Calculated properties

Se2SnSr (space group Cm, no. 8) by MN15-L => hole mass (harmonic mean over directions) 0.154 m_e
Pb2S3SeSn2 (space group Cm, no. 8) by r²SCAN => volume 26.3 Å³ per atom
Mg2NiSc2 (space group I4/mmm, no. 139), biaxially strained by +2% in the (001) plane by MACE-MPA-0 (machine-learned potential) => lowest optical phonon at the zone centre (negative if imaginary) 93.06 cm⁻¹
CdInPS (space group R3m, no. 160) by HSE => volume 25.6 Å³ per atom
PtRh4 (space group I4/m, no. 87), at the lattice parameters of Rh4Ni by HSE => computed band gap 0.00 eV
Pt4Si3Ge (space group Pm) by SevenNet-0 (machine-learned potential) (remark: without LO-TO splitting) => highest zone-center phonon 361 cm⁻¹
Ge2LaMn2N (space group Cmmm, no. 65) by PET-OMat-S (machine-learned potential) => volume 15.9 Å³ per atom
AsCu3KPRb2 (space group R3m, no. 160) by GGA-PBEsol => static dielectric constant 13.3
Mg6O7Zn (space group R-3m, no. 166), P = 8 GPa by r²SCAN => lattice constant a 2.934 Å, lattice constant c 50.28 Å, density 4.296 g/cm³, mean distance to the nearest neighbour 2.070 Å, shortest distance from O to its first shell of neighbours 2.057 Å, longest distance from O to its first shell of neighbours 2.107 Å
CrFe4Cu (space group F-43m) by GGA-PBEsol (remark: doubtful; without LO-TO splitting) => highest zone-center phonon 394 cm⁻¹
O4SbTa (space group I4_1/a, no. 88) by r²SCAN => volume 12.7 Å³ per atom; vs expt.: O4SbTa (Pnna): volume 13.37 Å³/atom (diffraction)
AgCuIrTi (space group F-43m, no. 216) by vdW-DF2 => density of states within about 0.2 eV of the Fermi level 0.773 states/eV per atom, mean Fermi velocity 3.468 10⁵ m/s
Ba2Li3Al (space group Cm) by GGA-PBEsol (remark: without LO-TO splitting) => highest zone-center phonon 283 cm⁻¹
O2Sc6SiSn (space group Fm-3m, no. 225) by HSE => density of states within about 0.4 eV of the Fermi level 0.757 states/eV per atom, highest zone-centre vibration of the computed cell 477.0 cm⁻¹, energy of mixing from Sc3SnO and Sc3SiO in the Pm-3m structure 12.51 meV/atom
Pb3Te4Zn (space group R3m, no. 160) by SevenNet-0 (machine-learned potential) (remark: doubtful: it relaxed to a cell whose proportions differ from the given one's by over 8%; without LO-TO splitting) => highest zone-center phonon 146 cm⁻¹
FeGa2Si (space group P6_3/mmc, no. 194), biaxially strained by -2.4% in the (0001) plane by r²SCAN => lowest optical phonon at the zone centre (negative if imaginary) 109.5 cm⁻¹
A15 PdV3 (space group Pm-3n, no. 223) by r²SCAN => volume 13.7 Å³ per atom; vs expt.: volume 13.96 Å³/atom (diffraction)
BeMgSn2Sb4 (space group I-42m) by rVV10 => formation energy -0.04 eV per atom
AsCsZn (space group P-6m2, no. 187) by HSE => elastic Debye temperature 221.6 K
Cd3SeTe2 (space group Cmc2_1, no. 36) by r²SCAN => mean lattice thermal conductivity at 300 K 4.137 W/(m K), mean lattice thermal conductivity at 300 K with a single isotope of each element 4.175 W/(m K)
C4GeSi3Sn2 (space group R3m, no. 160), P = 4.5 GPa by DFT-LDA => density of states within about 0.2 eV of the Fermi level 0.118 states/eV per atom
Cd4HgS4Te (space group I-4m2, no. 119) by AM05+U (remark: doubtful: the gap is so narrow that the bands may be inverted) => electron effective mass 0.06 electron masses
Cd3ZnTe4 (space group Amm2), +3% uniaxial strain along [100] by GGA-PBEsol => lowest optical phonon at the zone centre (negative if imaginary) 29.05 cm⁻¹
Mg2Ni3As (space group R-3m) by GGA-PBEsol => bulk modulus 132 GPa
Na8SeS3 (space group Pm-3m) by r²SCAN (remark: doubtful) => hole mass (harmonic mean over directions) 1.046 m_e
Sr2HfS4 (space group I4/mmm) by GGA-PBEsol => hole mass (harmonic mean over directions) 0.753 m_e, shear modulus (Hill average) 31.96 GPa, Young's modulus (Hill average) 82.56 GPa, elastic constant C11 141.0 GPa, elastic constant C12 23.08 GPa
BaGa2LuPd2 (space group P-3m1, no. 164) by r²SCAN => formation energy -0.80 eV per atom
O4SnZn2 (space group Pbam, no. 55) by r²SCAN => density 6.444 g/cm³, mean distance to the nearest neighbour 1.953 Å, lattice constant a 5.184 Å, lattice constant b 9.582 Å, lattice constant c 3.253 Å, mean distance from the Sn site to its 6 nearest neighbours 2.087 Å; vs expt.: O4SnZn2 (spinel, Fd-3m): density 6.393 g/cm³ (X-ray density)
AlCu6Mo (space group P4/mmm, no. 123), at the lattice parameters of MoNi6Al by GGA-PBEsol => computed band gap 0.00 eV
Cd2Pt3 (space group C2/m, no. 12) by vdW-DF3-opt2 => density of states within about 0.4 eV of the Fermi level 0.568 states/eV per atom
CuSe (space group Pmmn, no. 59), at the lattice parameters of CuTe by r²SCAN+D3(BJ) => mean distance to the nearest neighbour 2.434 Å, mean distance from the Se site to its 4 nearest neighbours 2.457 Å
ZrNbAl6 (space group Cmmm) by MACE-MPA-0 (machine-learned potential) => formation energy -0.45 eV per atom